Calculated properties

## 14H-SiC, (10-10) biaxial strain, ε = +0.5%
r²SCAN results
volume: 10 Å³ per atom
observed: unstrained SiC (P3m1): volume = 10.35 Å³/atom (diffraction)

## ordered Sn2Ge0.5Si0.5O4 in No. 156
HSE06@PBE results
calculated E_gap: 2.1 eV